First-principles data

rutile ZnF2 in P42/mnm
functional: r²SCAN
volume: 11.6 A^3/atom
observed: volume = 11.56 Å³/atom (293 K, diffraction)

ReCl3 in R-3m
functional: MS2
remark: it relaxed far from the starting structure
volume: 28.7 A^3/atom
observed: volume = 26.13 Å³/atom (diffraction)

rhombohedral perovskite cesium germanium chloride
functional: PBE0
volume: 34.0 A^3/atom

In4Te3 in Pnnm
functional: r2SCAN+D4
volume: 32.5 A^3/atom
observed: volume = 31.62 Å³/atom (diffraction)

Ba2YInTe5 in Cmc21, #36
functional: r2SCANh
volume: 37.1 A^3/atom
observed: volume = 35.49 Å³/atom (153 K, diffraction)

beta-thorium disilicide
functional: HSEsol
volume: 19.9 A^3/atom
observed: volume = 19.35 Å³/atom (diffraction)

β-uranium trioxide
functional: MS2
volume: 15.2 A^3/atom
observed: UO3 (Pm-3m): volume = 17.82 Å³/atom (diffraction)

blue gold (AuIn2)
functional: r2SCANh
volume: 23.4 A^3/atom
observed: volume = 22.91 Å³/atom (diffraction)

C15 ZrV2 in Fd-3m
functional: revTPSS
volume: 16.1 A^3/atom
observed: volume = 17.01 Å³/atom (diffraction)

sphalerite (zinc sulfide)
functional: B3LYP
volume: 20.8 A^3/atom
observed: volume = 19.84 Å³/atom (diffraction)

BaSO4 (barium sulfate) in Pnma, #62
functional: MS2
volume: 14.5 A^3/atom
observed: volume = 14.45 Å³/atom (diffraction)

La3CuGeSe7 in P63, #173
functional: rev-vdW-DF2
volume: 25.4 A^3/atom
observed: volume = 25.46 Å³/atom (diffraction)